crystal	space group	case	method	remark	result	measured
Ge1 Li2 Mg1 Te4	I-4, no. 82	V_Ge⁰, 32-atom cell	HSE06	-	calculated widest band gap in the vicinity of the Fermi level 1.120 eV; calculated occupied-unoccupied gap 1.120 eV	-
zinc blende indium(III) antimonide	F-43m, no. 216	Ta_In, 1 in 16	TM	doubtful: the moment doesn't fit the electron count, so bands are partly filled on this k-mesh	calculated widest band gap in the vicinity of the Fermi level 0.276 eV; calculated occupied-unoccupied gap 0.000 eV	undoped InSb (F-43m): band gap = 0.17 eV (298 K)
Sc3PdAg3O8	C2/m	-	r²SCAN+rVV10	-	calculated widest band gap in the vicinity of the Fermi level 1.232 eV; calculated occupied-unoccupied gap 1.232 eV	-
Mo2SSe3	P3m1	-	r²SCAN+rVV10	-	calculated widest band gap in the vicinity of the Fermi level 0.843 eV; calculated occupied-unoccupied gap 0.843 eV	-
Br3 Fr1 Sn1	Pm-3m, no. 221	Frᵢ⁰, 35-atom cell	HSE06	-	calculated widest band gap in the vicinity of the Fermi level 1.378 eV; calculated occupied-unoccupied gap 0.000 eV	-
ordered Hf₀.₅Ti₀.₅Se₂	P-3m1, no. 164	-	HSE06+D3(BJ)	-	calculated widest band gap in the vicinity of the Fermi level 0.234 eV; calculated occupied-unoccupied gap 0.234 eV	-
N1 O2 Sr1 Ta1	P4mm, no. 99	V_Ta⁰, 30-atom cell	DD-RSH-CAM	doubtful	calculated widest band gap in the vicinity of the Fermi level 1.859 eV; total spin magnetic moment of the cell 1 μ_B	undoped N1 O2 Sr1 Ta1 (alloy, I4/mcm): band gap = 2.16 eV (diffuse reflectance)
ordered Cd₀.₆₂₅Hg₀.₂₅Zn₀.₁₂₅S	P1, no. 1	Hg_Cd⁰ (site 4 of 5), 32-atom cell	vdW-DF-cx	-	calculated widest band gap in the vicinity of the Fermi level 0.763 eV; calculated occupied-unoccupied gap 0.763 eV	-
ordered Mg₀.₅Zn₁.₅SiO₄	Imm2, no. 44	Li_Mg, 1 in 4	HSE06	-	calculated widest band gap in the vicinity of the Fermi level 3.909 eV; calculated occupied-unoccupied gap 0.109 eV; total spin magnetic moment of the cell 1 μ_B; highest spin moment of any atom 0.134 μ_B	-
S1 Se2 Zn3	P3m1, no. 156	-	HSE06	-	calculated widest band gap in the vicinity of the Fermi level 2.556 eV; calculated occupied-unoccupied gap 2.556 eV	-
Ga1 Sb1 Te3	P-1, no. 2	V_Te⁰ (site 1 of 3), 30-atom cell	B3PW91	-	calculated widest band gap in the vicinity of the Fermi level 1.196 eV; calculated occupied-unoccupied gap 1.196 eV	-
iron trigallide	P4₂/mnm, no. 136	-	HSE06	-	calculated widest band gap in the vicinity of the Fermi level 0.941 eV; calculated occupied-unoccupied gap 0.941 eV	-
Ca1 I1 N1 Sr1	R3m, no. 160	Caᵢ⁰, 28-atom cell	SOGGA	-	calculated widest band gap in the vicinity of the Fermi level 1.333 eV; calculated occupied-unoccupied gap 0.000 eV	-
Fr1 Po2 Y1	P6₃/mmc, no. 194	-	AM05	-	calculated widest band gap in the vicinity of the Fermi level 1.054 eV; calculated occupied-unoccupied gap 1.054 eV	-
Br2 H1 K1	P6₃/mmc, no. 194	-	HSE06	-	calculated widest band gap in the vicinity of the Fermi level 5.604 eV; calculated occupied-unoccupied gap 5.604 eV	-
elpasolite Rb₂NaErF₆	-	-	r2SCAN	-	calculated widest band gap in the vicinity of the Fermi level 1.644 eV; calculated occupied-unoccupied gap 0.502 eV	-
ordered Rb₁.₅Na₀.₅MoO₄	P-3m1, no. 164	-	PBEsol	-	calculated widest band gap in the vicinity of the Fermi level 4.576 eV; calculated occupied-unoccupied gap 4.576 eV	optical gap = 4.84 eV (UV-vis-NIR diffuse reflectance edge)
Cl2 K1 Tl1	R3m, no. 160	-	LDA	-	calculated widest band gap in the vicinity of the Fermi level 3.564 eV; calculated occupied-unoccupied gap 3.564 eV	-
Cl6 Mn1 Na2 Pb1	R3, no. 146	Se_Cl (site 1 of 2), 1 in 24	DD-PBE0	-	calculated widest band gap in the vicinity of the Fermi level 2.834 eV; calculated occupied-unoccupied gap 1.853 eV; total spin magnetic moment of the cell 19 μ_B; highest spin moment of any atom 4.586 μ_B	-
ordered Al₀.₅Ga₀.₅N	P3m1, no. 156	-	HSE06	-	calculated widest band gap in the vicinity of the Fermi level 4.227 eV; calculated occupied-unoccupied gap 4.227 eV	-
Ga6 S1 Se5	-	isolated sheet	HISS	-	calculated widest band gap in the vicinity of the Fermi level 3.323 eV; calculated occupied-unoccupied gap 3.323 eV	-
stannite-type copper cadmium tin selenide	-	S_Se, 1 in 16	HSE06	doubtful	calculated widest band gap in the vicinity of the Fermi level 0.650 eV	undoped Cu2CdSnSe4 (tetragonal, I-42m): band gap = 0.96 eV
SrTeO4	I41/a	neutral O interstitial, 24-atom cell	HSEsol	-	calculated widest band gap in the vicinity of the Fermi level 2.791 eV; calculated occupied-unoccupied gap 2.791 eV	-
rhombohedral perovskite LAO	-	Hg_Al, 1 in 14	HSE06	-	calculated widest band gap in the vicinity of the Fermi level 3.959 eV; calculated occupied-unoccupied gap 0.757 eV; total spin magnetic moment of the cell 1 μ_B; highest spin moment of any atom 0.247 μ_B	undoped LaAlO3 (R-3c): band gap = 5.6 eV (single crystal, optical measurement)